| Compound | Space group | Case | measured | Theory | Compression modulus [GPa] |
|---|---|---|---|---|---|
| Ti2InB2 | P-6m2 | - | - | r²SCAN | 156 |
| tetragonal Be$_{4}$Au$_{3}$Cu$_{3}$Ir$_{2}$ | P4/mmm | - | - | r²SCAN | 172 |
| cubic Zr$_{2}$C | Fd-3m | - | - | GGA-PBE | 128 |
| hexagonal AlAuZr | P6$_{3}$/mmc | - | - | r²SCAN | 137 |
| ZnZrTa2O8 | P2 | - | - | r²SCAN | 178 |
| orthorhombic IrOs$_{4}$CoRe$_{2}$ | Amm2 | - | - | r²SCAN | 403 |
| cubic FeRbN$_{2}$ | Fd-3m | - | - | r²SCAN | 125 |
| rhombohedral Co$_{2}$Pa$_{3}$ | R-3 | - | - | r²SCAN | 128 |
| cubic SnNi$_{4}$Zr | F-43m | - | - | r²SCAN | 180 |
| monoclinic Bi$_{3}$Tm$_{2}$Tl$_{5}$Te$_{10}$ | C2/m | - | - | r2SCAN+rVV10 | 35 |
| TmPdPtSn | F-43m | - | - | GGA-PBE | 121 |
| KRe2N5 | P31m | no spin | - | r2SCAN+rVV10 | 20 |
| Fe3CuBe2Si2 | P-4m2 | - | - | r²SCAN | 171 |
| tetragonal Th$_{2}$YH$_{6}$ | I4/mmm | - | - | r2SCAN+rVV10 | 94 |
| tetragonal ReRbO$_{4}$ | I4$_{1}$/a | - | bulk modulus = 19.5 GPa (synchrotron powder XRD in a diamond-anvil cell) | r2SCAN+rVV10 | 27 |
| orthorhombic LiSi$_{2}$N$_{3}$ | Cmc2$_{1}$ | - | - | r²SCAN | 169 |